First-principles data

| formula | space group | case | theory | remark | V/N [Å^3/atom] | experiment |
|---|---|---|---|---|---|---|
| Cu2VTe3S | Cm | - | r2SCAN+D3(BJ) | - | 25.5 | - |
| Ba1 Bi2 O4 | C2/m | (100) in-plane biaxial strain of +1.2% | PET-OMAD-S+D3(BJ) (machine-learned potential) | - | 17.8 | - |
| Al1 As1 B3 P3 | Amm2 | - | GFN1-xTB (tight binding) | - | 14.6 | - |
| Cd2SnPbAs4 | I-42m | - | HISS | - | 28.5 | - |
| Mg4 Sc1 Sr1 | F4̄3m | - | r2SCAN+D3(BJ) | - | 26.3 | - |
| C1 Ta2 Zr1 | P6₃/mmc | - | r2SCAN+SOC | - | 16.2 | - |
| Al1 Mg2 Ti1 | F222 | - | rev-vdW-DF2 | doubtful: it relaxed to a cell whose proportions differ from the given one's by over 8% | 18.6 | - |
| orthorhombic copper germanate | - | - | r2SCAN+D3(BJ) | not the ground state | 11.7 | volume 11.95 Å³/atom (diffraction) |
| Hg3 Mg1 S2 Se4 Zn2 | P1 | - | HSE06 hybrid DFT | - | 25.4 | - |
| Br3 In2 Na1 | Immm | - | DFT (PBEsol) | - | 31.6 | - |
| Mg3 S2 Se1 | Cc | - | PBE0 | - | 23.8 | - |
| Au1 Ba1 Sn1 | P6̄m2 | - | SevenNet-0 (machine-learned potential) | - | 32.7 | - |
| Ga2 Mg5 Ti1 | C222 | - | SOGGA | - | 18.9 | - |
| Na1 Sb1 Se2 | R3̄m | - | MS0 | - | 25.7 | - |
| Cd1 Hg2 Mg1 Se4 | I4̄2m | uniaxially strained by +1.6% along [100] | DFT-LDA | - | 27.5 | - |
| Al1 K1 S2 | Ama2 | - | WC | - | 29.4 | - |
| monoclinic sodium azide | - | - | r2SCAN meta-GGA | - | 14.3 | - |
| Li1 Te2 Y1 | R3m | - | DFT-LDA | - | 34.3 | - |
| scandium aluminate (ScAlO₃) | P2₁/m | (100) in-plane biaxial strain of -1.5% | r2SCAN meta-GGA | - | 11.7 | unstrained ScAlO3 (Pnma): volume 9.30 Å³/atom (diffraction) |
| Ba1 Hg1 Sn1 | P6̄m2 | - | HSE06 hybrid DFT | - | 34.6 | Ba1 Hg1 Sn1 (P63/mmc): volume 33.17 Å³/atom (diffraction) |
| Cr1 Ir1 | P4/mmm | - | DFT-LDA | - | 12.5 | - |
| Hf1 N1 Zr1 | Pmn2₁ | - | SOGGA | - | 15.3 | - |
| SrLaAl2Si2 | P-3m1 | - | r2SCAN meta-GGA | - | 24.0 | - |
| Ga2 Ge1 Mg1 N4 | Pmm2 | - | HISS | - | 11.4 | - |